cubic PbTiO₃ (space group Pm-3m, No. 221), at 5 GPa
functional: PBEsol
length of lattice vector a: 3.886 angstrom
density: 8.576 g/cc
⟨d_NN⟩: 2.104 angstrom
shortest Pb nearest-neighbour distance: 2.748 angstrom
maximum first-shell bond length around lead: 2.748 angstrom
volumetric strain: -2.436 %
lab value: PbTiO3 (cubic perovskite, Pm-3m) at ambient pressure: a = 3.96 Å; PbTiO3 (tetragonal perovskite, P4mm) at ambient pressure: density = 7.97 g/cm³

B2 VRu (space group Pm-3m)
functional: LDA
length of lattice vector a: 2.951 angstrom
density: 9.823 g/cc
⟨d_NN⟩: 2.556 angstrom
shortest Ru nearest-neighbour distance: 2.556 angstrom
maximum first-shell bond length around ruthenium: 2.556 angstrom
lab value: a = 2.99 Å (diffraction)

Ca₄AsI₅ (space group I4/mmm, No. 139)
functional: PBE+D3(BJ)
length of lattice vector a: 6.132 angstrom
lattice constant c: 20.77 angstrom
density: 3.699 g/cc
⟨d_NN⟩: 2.997 angstrom

TaVN2 (space group P-6)
functional: PBEsol
length of lattice vector a: 5.038 angstrom
lattice constant c: 5.525 angstrom
density: 10.66 g/cc
⟨d_NN⟩: 2.031 angstrom

Li₃In (space group I4/mmm, No. 139)
functional: PBEsol
length of lattice vector a: 4.106 angstrom
lattice constant c: 8.495 angstrom
density: 3.146 g/cc
⟨d_NN⟩: 2.903 angstrom

SrZn2Sb2 (space group P-3m1), at 8 GPa
functional: PBEsol
length of lattice vector a: 4.309 angstrom
lattice constant c: 7.218 angstrom
density: 6.609 g/cc
⟨d_NN⟩: 2.702 angstrom
shortest Zn nearest-neighbour distance: 2.594 angstrom
maximum first-shell bond length around zinc: 2.674 angstrom
lab value: SrZn2Sb2 (P-3m1) at ambient pressure: a = 4.5, c = 7.716 Å (polycrystal, powder X-ray diffraction)

Rb₃Co₂Nb₃O₁₂ (space group P-62m, No. 189)
functional: PBE+U
length of lattice vector a: 9.651 angstrom
lattice constant c: 3.971 angstrom

SmOCl (space group P4/nmm), +0.8% biaxial strain in the (110) plane
functional: PBEsol
length of lattice vector a: 3.923 angstrom
lattice constant c: 6.761 angstrom
density: 6.441 g/cc
⟨d_NN⟩: 2.542 angstrom
shortest Sm nearest-neighbour distance: 2.285 angstrom
maximum first-shell bond length around samarium: 2.285 angstrom
lab value: unstrained SmOCl (PbFCl type, P4/nmm): a = 3.982, c = 6.721 Å

Ba₂TiTaO₆ (space group P4/mmm, No. 123), -0.5% biaxial strain in the (001) plane
functional: PBEsol
length of lattice vector a: 4.013 angstrom
lattice constant c: 8.100 angstrom
density: 7.633 g/cc
⟨d_NN⟩: 2.160 angstrom
shortest Ta nearest-neighbour distance: 2.006 angstrom
maximum first-shell bond length around tantalum: 2.007 angstrom

ordered In₀.₇₅Al₀.₂₅Sb (space group R3m, No. 160), +4.5% biaxial strain in the (0001) plane
functional: PBEsol
length of lattice vector a: 4.756 angstrom
lattice constant c: 86.85 angstrom
density: 5.027 g/cc
⟨d_NN⟩: 2.793 angstrom
shortest Sb nearest-neighbour distance: 2.673 angstrom
maximum first-shell bond length around antimony: 2.880 angstrom

ordered Mg₀.₅Zn₀.₅O (space group P3m1, No. 156), +1.6% uniaxial strain along [0001]
functional: PBE
length of lattice vector a: 3.283 angstrom
lattice constant c: 15.89 angstrom
density: 4.087 g/cc
⟨d_NN⟩: 1.999 angstrom
shortest Zn nearest-neighbour distance: 2.006 angstrom
maximum first-shell bond length around zinc: 2.024 angstrom

rutile WO2 (space group P42/mnm)
functional: LDA
length of lattice vector a: 4.938 angstrom
lattice constant c: 2.666 angstrom
density: 11.03 g/cc
⟨d_NN⟩: 1.957 angstrom
shortest W nearest-neighbour distance: 1.957 angstrom
maximum first-shell bond length around tungsten: 2.033 angstrom
lab value: WO2 (P21/c): density = 10.8 g/cm³

GeSb₂Se₂Te₂ (space group R3m, No. 160), +0.8% biaxial strain in the (0001) plane
functional: rev-vdW-DF2
length of lattice vector a: 4.195 angstrom
lattice constant c: 39.53 angstrom
density: 6.032 g/cc
⟨d_NN⟩: 2.886 angstrom
shortest Te nearest-neighbour distance: 2.827 angstrom
maximum first-shell bond length around tellurium: 3.193 angstrom

CaCO₃ (space group R-3c, No. 167), at 5 GPa
functional: PBEsol
length of lattice vector a: 4.966 angstrom
lattice constant c: 16.18 angstrom
density: 2.886 g/cc
⟨d_NN⟩: 1.492 angstrom
average Ca-site bond length (6 nearest neighbors): 2.301 angstrom
lab value: CaCO3 (calcite, R-3c) at ambient pressure: a = 4.991, c = 17.072 Å (powder XRD Rietveld); CaCO3 (trigonal (marble), R-3c) at ambient pressure: density = 2.71 g/cm³

TiTaW (space group Imma, No. 74), -3.6% uniaxial strain along [001]
functional: PBEsol
length of lattice vector a: 5.212 angstrom
lattice parameter b: 5.343 angstrom
lattice constant c: 7.098 angstrom
density: 13.87 g/cc
⟨d_NN⟩: 2.703 angstrom
shortest Ta nearest-neighbour distance: 2.960 angstrom

InCu₃O₂ (space group P2, No. 3), +1.2% biaxial strain in the (001) plane
functional: PBE
length of lattice vector a: 4.743 angstrom
lattice parameter b: 4.437 angstrom
lattice constant c: 9.448 angstrom
density: 5.761 g/cc
⟨d_NN⟩: 1.947 angstrom
shortest O nearest-neighbour distance: 1.843 angstrom

Pb₂SnNb₃O₉ (space group P-3m1, No. 164), -1.6% biaxial strain in the (0001) plane
functional: r2SCAN
length of lattice vector a: 5.656 angstrom
lattice constant c: 7.180 angstrom
density: 7.980 g/cc
⟨d_NN⟩: 2.184 angstrom
shortest Sn nearest-neighbour distance: 2.828 angstrom
maximum first-shell bond length around tin: 2.899 angstrom

NiB (space group Cmcm), -1.5% uniaxial strain along [001]
functional: PBEsol
length of lattice vector a: 2.918 angstrom
lattice parameter b: 7.315 angstrom
lattice constant c: 2.925 angstrom
density: 7.395 g/cc
⟨d_NN⟩: 1.928 angstrom
shortest B nearest-neighbour distance: 1.774 angstrom
lab value: NiB (oC8, Cmcm): a = 2.93 Å (on the paper's own axes); unstrained NiB (CrB type, Cmcm): density = 7.13 g/cm³

CsKNiF₄ (space group P4/mmm, No. 123)
functional: PBE+U
length of lattice vector a: 4.169 angstrom
lattice constant c: 14.28 angstrom

In₂Sn₅ (space group C2/m, No. 12), +1% uniaxial strain along [100]
functional: PBE
length of lattice vector a: 4.876 angstrom
lattice parameter b: 4.321 angstrom
lattice constant c: 18.73 angstrom
density: 6.940 g/cc
⟨d_NN⟩: 3.246 angstrom
shortest In nearest-neighbour distance: 3.257 angstrom

ordered Sn₀.₅Ge₀.₅Se (space group R-3m, No. 166), -3% biaxial strain in the (11-20) plane
functional: PBE
length of lattice vector a: 4.063 angstrom
lattice constant c: 19.73 angstrom
density: 6.022 g/cc
⟨d_NN⟩: 2.807 angstrom
shortest Ge nearest-neighbour distance: 2.772 angstrom
maximum first-shell bond length around germanium: 2.850 angstrom

As₃N₅ (space group Imm2, No. 44), +1.2% biaxial strain in the (100) plane
functional: r2SCAN
length of lattice vector a: 2.838 angstrom
lattice parameter b: 13.89 angstrom
lattice constant c: 4.721 angstrom
density: 5.262 g/cc
⟨d_NN⟩: 1.815 angstrom
shortest As nearest-neighbour distance: 1.745 angstrom

Fe₂Si₅ (space group P4/mmm, No. 123), -1.5% biaxial strain in the (001) plane
functional: PBE
length of lattice vector a: 2.643 angstrom
lattice constant c: 25.86 angstrom
density: 4.634 g/cc
⟨d_NN⟩: 2.353 angstrom
shortest Fe nearest-neighbour distance: 2.335 angstrom
maximum first-shell bond length around iron: 2.643 angstrom

Sr₂ZrHfO₆ (space group P4/mmm, No. 123)
functional: PBE
length of lattice vector a: 4.156 angstrom
lattice constant c: 8.315 angstrom
density: 6.253 g/cc
⟨d_NN⟩: 2.245 angstrom
closest interatomic contact involving zirconium: 2.078 angstrom